Simulation summary

BaMnWO6 (P312, no. 149) | HSE06 | unit-cell edge length a: 5.098 Å | c-axis length: 5.741 Å
silver indium telluride (Pmn21, no. 31) | r2SCAN | V/N: 34.3 Å3/atom; vs experiment: AgInTe2 (I-42d): volume = 33.02 Å³/atom (diffraction)
V2RhGa (I4/mmm, no. 139), In_Ga center, 1 out of 8 | r2SCAN+SOC | substitution energy: 1.28 eV
Sr2TlSbO6 (R-3, no. 148), V_Sr[0] center, vs. pure elements, 30 atoms/cell | BLYP+D3 (remark: doubtful: it includes the strain energy of another functional's geometry) | E_f: 9.94 eV
Pd3AsSe (C2/m, no. 12), (001) slab, 19.2 Å thick film | HSE03 | N(E) within ~0.2 eV of EF: 0.515 states/eV per atom
NiC4N2H8O4 (C2/m, no. 12), ultrathin sheet, 2 layers thick | optPBE-vdW | valence band maximum below the vacuum level: 4.96 eV
LaGa2Al2 (I4/mmm, no. 139), Ba_La center, 1 out of 9 | r2SCAN | unit-cell edge length a: 4.306 Å | c-axis length: 11.06 Å | average bond length at the dopant site (16 nearest neighbors): 3.434 Å | lattice volume change on a per-atom basis: 1.101 %
ScNbGe, (001) thin film, film thickness ~7 Å, plane indexed on the ordered lattice, Sb replacing the outermost Sc atoms | r2SCAN | E_vac − EF: 3.92 eV
HfWN (P3m1) | HSE12s+SOC | N(E) within ~0.2 eV of EF: 0.276 states/eV per atom | mean Fermi speed: 7.054 10⁵ m/s
Ca2MgIn3Zn8 (P-4m2, no. 115) | r2SCAN | formation energy: -0.13 eV/atom
MgZr3Rh4 (R-3m, no. 166) | HSE06 | N(E) within ~0.2 eV of EF: 0.616 states/eV per atom
manganese aluminum (P4/mmm, no. 123), (101) slab, 12.8 Å thick film | WC (remark: doubtful: it includes the strain energy of another functional's geometry) | surface energy γ: 1.98 J/m2
argutite (germanium dioxide), Bi_Ge center, 1 out of 8 | r2SCAN | unit-cell edge length a: 4.520 Å | c-axis length: 2.960 Å | average bond length at the dopant site (6 nearest neighbors): 2.131 Å | lattice volume change on a per-atom basis: 7.850 %
Ag2WSe4 (I-42m) | vdW-DF3-opt1 | average electron effective mass: 1.19 m_e
BeAl2SiN4 (I-42m, no. 121), Hg_Al center, 1 out of 16 | optB88-vdW (remark: doubtful: it includes the strain energy of another functional's geometry) | substitution energy: 8.07 eV
TiCoSi (P4/nmm, no. 129), V_Ti[0] center, vs. pure elements, 24 atoms/cell | r2SCAN | E_f: 3.79 eV
TiAl2 (Cmmm), Co substituting for Al (site 3 of 3), 1 in 24 | MS-PBEl | N(E) within ~0.4 eV of EF: 0.530 states/eV per atom
OsAl2 (I4/mmm, no. 139), (001) slab, 8.3 Å thick film | LDA (remark: doubtful: it includes the strain energy of another functional's geometry) | surface energy γ: 2.35 J/m2
Bi2STeCl2 (P3m1, no. 156) | r2SCAN+D3(BJ) | formation energy: -0.75 eV/atom
Zr3O (P6322, no. 182), Pb_Zr center, 1 out of 18 | BEEF-vdW (remark: doubtful: it includes the strain energy of another functional's geometry) | substitution energy: 1.19 eV
AgCuCdGeSe4 (I-4, no. 82), Zn_Ag center, 1 out of 4 | r2SCAN | substitution energy: -0.27 eV
Ru2Co (P-6m2, no. 187), (11-20) slab, 5.3 Å thick film | r2SCAN (remark: doubtful) | magnetic moment: 1.02 μB per atom
Hf3TiS7Se (Cm, no. 8), V_S[0] center (site 3 of 7), vs. pure elements, 36 atoms/cell | r2SCAN+D3(BJ) | E_f: 3.51 eV
BaCuSn (C2/m, no. 12), (110) slab, 8.3 Å thick film | rMS-RPBEl (remark: doubtful: it includes the strain energy of another functional's geometry) | surface energy γ: 0.74 J/m2
ZrTaAlC (P63mc, no. 186), (10-10) slab, 10.9 Å thick film | PET-MAD-S 1.6 (machine-learned potential) | surface energy γ: 2.64 J/m2
IrPt2 (P-3m1, no. 164), (10-10) slab, 16.7 Å thick film | HSE06 (remark: doubtful: it includes the strain energy of another functional's geometry) | surface energy γ: 2.05 J/m2
TiSi3O8 (C2), neutral Si vacancy (site 1 of 2), 24-atom cell, from the pure elements | HSE06 (remark: doubtful: it includes the strain energy of another functional's geometry) | E_f: 17.02 eV
TiIn3 (I4/mmm), (100) surface, 8.3 Å film | HISS | computed band-gap energy: 0.00 eV
In5AlAs4Sb2 (P1, no. 1), Al_As[0] center (site 2 of 4), vs. pure elements, 24 atoms/cell | PBEsol+D3(BJ) (remark: doubtful: it includes the strain energy of another functional's geometry) | E_f: 2.14 eV
Ta3Mo (P21/m) | HSE06 | computed band-gap energy: 0.00 eV
Ba2Bi5As (Cm, no. 8) | MACE-MPA-0 (machine-learned potential) | formation energy: -0.46 eV/atom
antifluorite magnesium germanide (Fm-3m, no. 225) | PBEsol | formation energy: -0.29 eV/atom; vs experiment: formation enthalpy = -115.2 kJ/mol (cubic, 298 K)